First-principles data

Task: estimate the DFT-LDA result for a 2D slab of moly disulfide (-0.5% uniaxial strain along a shortest lattice vector).
Answer: electron band mass 0.46 mₑ

Q: What does mBJ give for InGa2Al2N5 [R3m] (+3% uniaxial strain along [1-100])?
A: The electron band mass is 0.28 mₑ.

Q: What does GGA-PBE give for ordered ZnSn<sub>0.5</sub>Si<sub>0.5</sub>O<sub>3</sub> [No. 146]?
A: The electron band mass is 0.24 mₑ.

Q: What does r²SCAN give for ordered Sn<sub>0.5</sub>Si<sub>0.5</sub>O<sub>2</sub> [No. 14] (+2.4% biaxial strain in the (001) plane)?
A: The electron band mass is 0.30 mₑ.

Q: What does DFT-LDA give for an ultrathin sheet of Bi2SSeTe?
A: The electron band mass is 0.10 mₑ.

Q: What does r²SCAN give for ordered InP<sub>0.5</sub>As<sub>0.5</sub> [No. 156]?
A: The electron band mass is 0.03 mₑ.

Task: estimate the GGA-PBEsol result for Pb<sub>2</sub>TiSnO<sub>6</sub> [No. 123] (remark: doubtful).
Answer: electron band mass 0.70 mₑ

Task: estimate the GGA-PBEsol result for Ag<sub>3</sub>AsSe<sub>3</sub> [No. 161].
Answer: electron band mass 0.38 mₑ

Task: estimate the GGA-PBE result for GeSi<sub>5</sub>C<sub>5</sub>Sn [No. 146] (-2% biaxial strain in the (0001) plane).
Answer: electron band mass 0.39 mₑ

Task: estimate the r²SCAN result for α-gallium sesquioxide [No. 167] (+2% uniaxial strain along [0001]).
Answer: electron band mass 0.24 mₑ
When Ga2O3 (alpha (corundum, rhombohedral), R-3c) is measured, the electron mass is 0.316 m_e (film, along c, infrared ellipsometry).

Q: What does DFT-LDA give for Ge2N2O [Cmc21]?
A: The electron band mass is 0.33 mₑ.

Task: estimate the DFT-LDA result for ScGaO<sub>3</sub> [No. 155].
Answer: electron band mass 0.49 mₑ

Task: estimate the PBE+D3(BJ) result for Sn2S3Se [Pmc21].
Answer: electron band mass 0.32 mₑ

Task: estimate the DFT-LDA result for Ba<sub>8</sub>NBi<sub>4</sub>F [No. 12] (remark: doubtful: the gap is so narrow that the bands may be inverted).
Answer: electron band mass 0.13 mₑ

Q: What does GGA-PBEsol give for Pb2AlTaO6 [P4/mmm] (+0.5% biaxial strain in the (001) plane) (remark: doubtful)?
A: The electron band mass is 0.43 mₑ.

Task: estimate the vdW-DF2 result for TiSi3C4 [P3m1].
Answer: electron band mass 0.83 mₑ